According to r2SCAN, Cr2In (space group I4/mmm) has a lattice constant a of 3.013 Å, a lattice constant c of 9.472 Å, a density of 8.451 g/cm³, a mean distance to the nearest neighbour of 2.523 Å, a shortest distance from Cr to its first shell of neighbours of 2.378 Å and a longest distance from Cr to its first shell of neighbours of 2.378 Å.
At the PBE+D3(BJ) level, ScVSe2Te2 (space group P-6m2) (+1% biaxial strain in the (0001) plane) shows a lattice constant a of 3.459 Å, a lattice constant c of 13.56 Å, a density of 6.013 g/cm³, a mean distance to the nearest neighbour of 2.713 Å, a shortest distance from Sc to its first shell of neighbours of 2.898 Å and a longest distance from Sc to its first shell of neighbours of 2.898 Å.
According to PBE, Tl3BiF6 (space group Fm-3m) has a lattice constant a of 9.816 Å, a density of 6.575 g/cm³, a mean distance to the nearest neighbour of 2.547 Å, a shortest distance from Bi to its first shell of neighbours of 2.269 Å and a longest distance from Bi to its first shell of neighbours of 2.269 Å.
At the rev-vdW-DF2 level, Pb3Si3C4Ge2 (space group P3m1, no. 156) shows a lattice constant a of 3.411 Å, a lattice constant c of 21.19 Å, a density of 6.994 g/cm³, a mean distance to the nearest neighbour of 2.151 Å, a shortest distance from Si to its first shell of neighbours of 1.877 Å and a longest distance from Si to its first shell of neighbours of 2.460 Å.
At the PBE level, a sheet of WMoO6 shows a lattice constant a of 3.709 Å, a lattice constant b of 3.862 Å, a mean distance to the nearest neighbour of 1.774 Å, a height between the outermost atoms of 6.405 Å and a shortest distance from O to its first shell of neighbours of 1.671 Å.
According to PBEsol, a sheet of BiSb5Se3Te6 (-0.75% uniaxial strain along a shortest lattice vector) has a lattice constant a of 4.143 Å, a lattice constant b of 21.77 Å, a mean distance to the nearest neighbour of 2.968 Å, a height between the outermost atoms of 7.129 Å, a shortest distance from Se to its first shell of neighbours of 2.982 Å and a longest distance from Se to its first shell of neighbours of 3.039 Å.
According to PBE, hexagonal Mg2Ni (space group P6222) (+1.2% biaxial strain in the (11-20) plane) has a lattice constant a of 5.235 Å, a lattice constant c of 13.36 Å, a density of 3.407 g/cm³, a mean distance to the nearest neighbour of 2.652 Å, a shortest distance from Mg to its first shell of neighbours of 2.665 Å and a longest distance from Mg to its first shell of neighbours of 3.441 Å. As measured, unstrained Mg2Ni (Mg2Ni type, P6222) has a density of 3.46 g/cm³. As measured, unstrained Mg2Ni (P6222) has a = 5.205, c = 13.236 Å (diffraction).
At the PBEsol level, ZnCdSSe (space group Pmm2, no. 25) (ε_biax = +1.5% in the (100) plane) shows a lattice constant a of 3.951 Å, a lattice constant b of 4.115 Å, a lattice constant c of 5.874 Å, a density of 5.022 g/cm³, a mean distance to the nearest neighbour of 2.433 Å and a shortest distance from Cd to its first shell of neighbours of 2.543 Å.